First-principles data

At the hybrid DFT (HSE06) level, potassium neptunium telluride (KNp2Te6) (Immm, #71) (biaxial ε_∥ = +3%, (001) plane) (remark: doubtful: the k-points may have missed a band edge, or a crossing of bands) shows a magnetic moment per atom of 0.78 μB per atom. At the DFT (r2SCAN) level, NaRuBiSbO6 (R3, #146) (biaxial ε_∥ = -1.2%, (0001) plane) shows a magnetic moment per atom of 0.10 μB per atom. According to DFT-PBEsol, L12 Fe3Ga (under uniaxial strain of +2% in the [110] direction) has a magnetic moment per atom of 1.74 μB per atom. According to MVS, UAsTe (I4/mmm, #139) has a magnetic moment per atom of 0.77 μB per atom. Experiment gives it a saturation moment per atom of 0.43 μB (magnetization). At the PBEsol+SOC level, potassium nickel rhodium chloride (KNiRhCl6) (P-31c, #163) shows a magnetic moment per atom of 0.22 μB per atom. According to TPSS, MoAu2 (P6/mmm) has a magnetic moment per atom of 0.21 μB per atom. According to hybrid DFT (HSE06), Mn6S4SeTe (Cm, #8) (under uniaxial strain of +1.5% in the [001] direction) (remark: not the ground state) has a magnetic moment per atom of 2.50 μB per atom. At the DFT-PBEsol level, MnFe2Pd2Ni7 intermetallic (Pmm2, #25) (+3% biaxial strain in (001), no Poisson relaxation) shows a magnetic moment per atom of 1.21 μB per atom. At the hybrid DFT (HSE06) level, ordered MnIn0.5Al0.5 (P4/mmm, #123) (remark: doubtful: the cells may differ in a second way, such as a distortion that only some of them made, so their differences needn't come from the stated change) shows a magnetic moment per atom of 1.74 μB per atom. According to WC, Cu2MnSiS3Se (Cm) (at 7.5 GPa) has a magnetic moment per atom of 0.62 μB per atom. At the DFT-PBEsol level, WNi7 (I4/mmm) (on the lattice of WPd7) shows a magnetic moment per atom of 0.20 μB per atom. According to hybrid DFT (HSE06), VPd3 intermetallic (P6_3/mmc, #194) (biaxial ε_∥ = +1.5%, (0001) plane) has a magnetic moment per atom of 0.51 μB per atom. At the DFT-PBEsol level, Pd4Ni intermetallic (R-3m, #166) (ferromagnetic) shows a magnetic moment per atom of 0.37 μB per atom. According to DFT-PBEsol, hafnium titanium chromium nitride (HfTi2Cr2N5) (R-3m, #166) (remark: not the ground state) has a magnetic moment per atom of 0.38 μB per atom. At the hybrid DFT (HSE06) level, L10 FeNi (P4/mmm, #123) shows a magnetic moment per atom of 1.80 μB per atom. As measured, Fe0.5Ni0.5 (alloy, Fm-3m) has a saturation moment per atom of 1.69 μB (experimental value quoted from Swartzendruber et al.). At the DFT-PBEsol level, ilmenite NiTiO3 (R-3) (-1% uniaxial strain along [0001]) shows a magnetic moment per atom of 0.40 μB per atom. When unstrained NiTiO3 (R-3) is measured, the saturation moment per atom is 0.446 μB (in a saturating field, 1.5 K, pulsed-field magnetisation). According to DFT (r2SCAN), hafnium titanium vanadium oxide (HfTi2VO8) (C222, #21) (biaxial ε_∥ = +1.6%, (100) plane) has a magnetic moment per atom of 0.08 μB per atom. At the BEEF-vdW level, silver iron gallium telluride (AgFe2GaTe4) (Fmm2, #42) (remark: not the ground state) shows a magnetic moment per atom of 0.82 μB per atom. According to DFT-PBEsol, V2Al5Fe intermetallic (Cmmm, #65) (10 GPa) has a magnetic moment per atom of 0.48 μB per atom. At the r²SCAN+rVV10 level, MnNiZn6 intermetallic (I4/mmm, #139) (3 GPa) shows a magnetic moment per atom of 0.00 μB per atom. At the BEEF-vdW level, FePd4Ni4 intermetallic (I4/mmm, #139) (biaxial ε_∥ = -3%, (110) plane) shows a magnetic moment per atom of 0.77 μB per atom. According to hybrid DFT (HSE06), indium nickel fluoride (InNiF6) (R-3, #148) (ferromagnetic (10-11) sheets with alternating magnetization) has a magnetic moment per atom of 0.00 μB per atom. At the DFT (LDA) level, cobalt nickel silicide (CoNi7Si2) (I4/mmm, #139) (remark: not the ground state) shows a magnetic moment per atom of 0.29 μB per atom. At the hybrid DFT (HSE06) level, beryllium manganese telluride (BeMnTe2) (I-42d, #122) shows a magnetic moment per atom of 0.00 μB per atom.